DFT results

HfTi2S6 in P-31m, -1% biaxial strain in the (0001) plane | B1WC | calculated Eg^dir 1.592 eV
CdPb3S3Se in R3m, on the lattice of CdHg3S3Se | HSE06 (remark: doubtful: a control may not isolate what it is meant to, or may not be quite as described) | calculated Eg^dir 1.149 eV
In2Ga3Sb2As3 in Imm2 | HSEsol | calculated Eg^dir 0.348 eV | hole effective mass mh* harmonically averaged over directions 0.068 mₑ
GaAlN2 in R3m, at 4 GPa | evGW0@r²SCAN | calculated Eg^dir 4.676 eV
ZnCu2SiS4 in Pmn21 | r²SCAN+D3(BJ) | calculated Eg^dir 1.872 eV; vs experiment: smallest direct gap 3.32 eV (wurtz-stannite, 300 K)
1T-hafnium diselenide in P-3m1 | TPSSh | calculated Eg^dir 2.074 eV; vs experiment: smallest direct gap 2.02 eV (1T, reflectivity)
CsRbCa2Bi2 in P4mm | PBEsol | calculated Eg^dir 1.128 eV
CdZn4SeTe4 in R3m, +1.2% biaxial strain in the (10-10) plane | HSE06 | calculated Eg^dir 1.147 eV | elastic strain energy 2.243 meV/atom | avg. in-plane stress (+ = tension) 1.020 GPa
Hg2Zn3S3Se2 in R3m | HSE06 | calculated Eg^dir 0.968 eV
SnGe2Si5 in Pmm2 | LDA | calculated Eg^dir 0.277 eV
CaMgAsO4F in C2/c, at 8 GPa | RS-DDH | calculated Eg^dir 8.350 eV
CsRbK2I4 in P2/m | MS-PBEl | calculated Eg^dir 4.550 eV
Ga2AlNP2 in Imm2, at 8 GPa | AM05 | calculated Eg^dir 0.466 eV
CsK2As in Fm-3m | GLLB-SC | calculated Eg^dir 2.980 eV
B4NAs2Sb in I-42m, at 0.5 GPa | N12-SX | calculated Eg^dir 2.189 eV
In2Si4O11 in P-1 | evGW0@r²SCAN | calculated Eg^dir 5.295 eV
Si7C in I-42m | PBEsol | calculated Eg^dir 0.246 eV
RbK2TeF in P4/mmm | DD-r²SCANH | calculated Eg^dir 4.149 eV
Sc3InN4 in P4/mmm, +1.5% uniaxial strain along [001], other dimensions held | HSEsol | calculated Eg^dir 1.319 eV
Ag2InGaTe4 in I-4 | TASK | calculated Eg^dir 1.098 eV; vs experiment: AgGa0.5In0.5Te2 (alloy, I-42d): band gap 1.12 eV (film, 295 K, optical absorption edge)
OsGa3 in P42/mnm, at 6 GPa | GLLB-SC | calculated Eg^dir 1.395 eV
Pb2CaMoO6 in C2/m | HSE06 | calculated Eg^dir 2.854 eV
K2CaH3F in Immm, +0.5% biaxial strain in the (001) plane | r2SCAN | calculated Eg^dir 3.841 eV
Ba2MgAl2As4 in C2/m | HSE06 | calculated Eg^dir 1.176 eV